First-principles data

Compound; Symmetry; System; experiment; Theory; Remark; Result
MnCu4Se4; I-42m; at 16 GPa; -; r2SCAN; -; volume 17 Å³/atom
CuRh2Zn; I-4m2; on the lattice of IrRh2Zn; -; HISS; -; "density of states within about 0.2 eV of the Fermi level 0.307 states/eV per atom; spin polarisation near the Fermi level 1.52 %; largest spin moment on one atom 0.848 μB"
SnGe2Si3N8; R-3m; -; -; LDA; -; "hole mass (harmonic mean over directions) 1.125 m_e; shear modulus (Hill average) 201.1 GPa; Young's modulus (Hill average) 477.0 GPa; elastic constant C11 558.7 GPa; elastic constant C12 126.4 GPa"
Co2AgTa; P4/mmm; -; -; r2SCAN; doubtful; mean Fermi velocity 2.698 10⁵ m/s
Na3HF2; Immm; +1.6% uniaxial deformation along [001]; -; LDA; -; calculated smallest direct gap 5.234 eV
LaGeNO2; Imma; -; -; MACE-MPA-0+D3(BJ) (machine-learned potential); without LO-TO splitting; highest zone-center phonon 737 cm-1
TiNbMoRu; F-43m; -; -; PBEsol; without LO-TO splitting; highest zone-center phonon 267 cm-1
Al4Ga3P6As; R3m; in the Ga3Al4P6Sb lattice; -; HSEsol+SOC; -; calculated smallest direct gap 2.071 eV
LaPdMnGe2; I-4m2; +2% biaxial strain in the (110) plane; -; LDA; -; calculated band gap 0.0 eV
Pt2Se2ClF3; P1; -; -; r2SCAN+rVV10; without LO-TO splitting; highest zone-center phonon 480 cm-1
ordered MoS0.5SeTe0.5; Pm; -; -; SevenNet-l3i5+D3(BJ) (machine-learned potential); -; volume 20 Å³/atom
Al3W3Nb2TaTi3; Imm2; -; -; LAK; -; calculated band gap 0.0 eV
A15 SnV3; -; (001) in-plane biaxial strain of +1%; -; HSE12; without LO-TO splitting; highest zone-center phonon 290 cm-1
Au2PdNiSb8; I4/mmm; -; -; HSEsol; -; lowest optical phonon at the zone centre (negative if imaginary) 54.56 cm⁻¹
SiO2; P6322; -; SiO2 (P42/mnm): optical gap = 8.75 eV (single crystal, 290 K, optical absorption threshold); HSE06; -; calculated smallest direct gap 7.356 eV
SnCdO3; R3c; -; -; PBEsol; without LO-TO splitting; highest zone-center phonon 676 cm-1